Compound; Space group; System; Theory; Remark; Calculated E_gap [eV]; measured
TaMo2Pt; #131; -; r2SCAN+SOC; -; 0.00; -
ordered Sn0.25Si0.75; #160; constrained to the GeSi3 lattice; r2SCAN; doubtful: the gap is so narrow that the bands may be crossed or inverted; 0.02; -
ordered Li2Se0.5S0.5; #123; -; PBE0@PBE; -; 4.49; -
antifluorite dirubidium telluride; #225; -; HSE06@PBE; -; 2.68; Rb2Te (phase not stated): band gap = 3.3 eV
antifluorite Mg2Ge; Fm-3m; -; HSE06; -; 0.54; band gap = 0.57 eV (optical indirect gap)
AlBAs2; #160; -; PBE; -; 0.45; -
TlO4Cl; F-43m; -; GW (G0W0@PBE); -; 7.19; -
YAuGa; P63/mmc; -; PBE; -; 0.00; -
WAs; #109; -; LDA; -; 0.00; -
cubic barium difluoride; -; +2.4% strain along [001], no Poisson relaxation; vdW-DF; -; 6.42; unstrained BaF2 (cubic fluorite, Fm-3m): band gap = 11.0 eV
TlSe-type thallium indium telluride; -; -; r2SCAN+rVV10; -; 0.48; band gap = 0.86 eV (indirect)
LiI (lithium iodide); #225; +2% strain along [001], no Poisson relaxation; PBE+SOC; -; 3.80; unstrained LiI (Fm-3m): band gap = 6.0 eV
chalcopyrite copper gallium ditelluride; -; -; mBJ; -; 1.13; band gap = 1.24 eV (300 K, p-type)
SrCd2P2; #164; -; HSEsol; -; 1.54; band gap = 1.29 eV (a direct gap, at 298 K, by photoluminescence, on a powder)
ZB gallium monoarsenide; -; at 4 GPa; LDA; -; 0.82; GaAs (F-43m) at ambient pressure: band gap = 1.43 eV (bulk)
Nb3Al5; P4/mmm; -; PBE; -; 0.00; -